Compound & Symmetry & Theory & Volume [Å³/atom] & measured \\
\hline
orthorhombic NH4CuPO4·H2O & Pmn21 & r2SCAN+U+rVV10 & 8 & volume 8.38 Å³/atom (diffraction) \\
tetragonal Pd7AgSe2 (palladium silver selenide) & I4/mmm & r2SCAN & 17 & - \\
AgRuSbO6 & C2/c & r2SCAN & 12 & - \\
orthorhombic RbUWO6 (rubidium uranium tungsten oxide) & Imma & r2SCAN+U & 17 & - \\
BaAuIn2 & Cmcm & r2SCAN & 29 & - \\
Ag2Cd3(P2O7)2 & P-1 & r2SCAN & 12 & - \\
Y2SnSe4 & C2/m & r2SCAN+rVV10 & 29 & - \\
tetragonal NiAu4Zn5 intermetallic & P4/mmm & r2SCAN & 15 & - \\
Rh2PtIn3 & P-3m1 & r2SCAN & 17 & - \\
hexagonal Sc3RhIn3Si2 (scandium rhodium indium silicide) & P-62m & r2SCAN & 19 & - \\
cubic Tl6TaVS8 (thallium tantalum vanadium sulfide) & P-43m & r2SCAN+rVV10 & 27 & - \\
SrRu2Zn2C & P4/mmm & r2SCAN & 16 & - \\
Y5TiAs6 & C2/m & r2SCAN & 23 & - \\
tetragonal Bi4TaO8Cl & P4/mmm & r2SCAN & 15 & Bi4TaO8Cl (Pna21): volume 15.40 Å³/atom (diffraction) \\
orthorhombic SrLaSi2 (strontium lanthanum silicide) & Cmcm & r2SCAN & 27 & - \\
hexagonal ordered Ta0.5Nb0.5Se2 & P-6m2 & r2SCAN+rVV10 & 22 & - \\
C12H16Cl2CuN4O2 & P-1 & r2SCAN+rVV10 & 10 & volume 10.06 Å³/atom (123 K, diffraction) \\
monoclinic Co3(PO4)2·H2O & P21/c & r2SCAN+U & 11 & volume 11.00 Å³/atom (150 K, diffraction) \\
monoclinic Na2AcPuO6 (sodium actinium plutonium oxide) & P21/c & r2SCAN+U & 15 & - \\
rhombohedral Sr3YSn6 intermetallic & R-3c & r2SCAN & 32 & - \\
tetragonal Y2Ni4IrGa3 intermetallic & P-4m2 & r2SCAN & 16 & - \\
Pu2I2Cl3 & C2/m & r2SCAN+rVV10 & 28 & - \\
monoclinic Pb2TcBr8 (lead technetium bromide) & C2/m & r2SCAN+rVV10 & 33 & - \\
BaIn(BO3)F2 & P63/m & r2SCAN & 13 & - \\
tetragonal BaTi2Nb2O6 (barium titanium niobium oxide) & P4/mmm & r2SCAN+U & 13 & - \\
orthorhombic Sc3NiN (scandium nickel nitride) & Cmcm & r2SCAN & 16 & - \\
ZrNi5Al2 & I4/mmm & r2SCAN & 12 & - \\
LaCu & Cmcm & r2SCAN & 25 & - \\
orthorhombic dizirconium carbide & Pnma & r2SCAN & 17 & - \\
rhombohedral LaScSb2 (lanthanum scandium antimonide) & R-3m & r2SCAN+rVV10 & 30 & - \\
orthorhombic Y6GeS4 & Cmcm & r2SCAN & 23 & - \\
rhombohedral Mg4Pd2AgAu intermetallic & R-3m & r2SCAN & 17 & - \\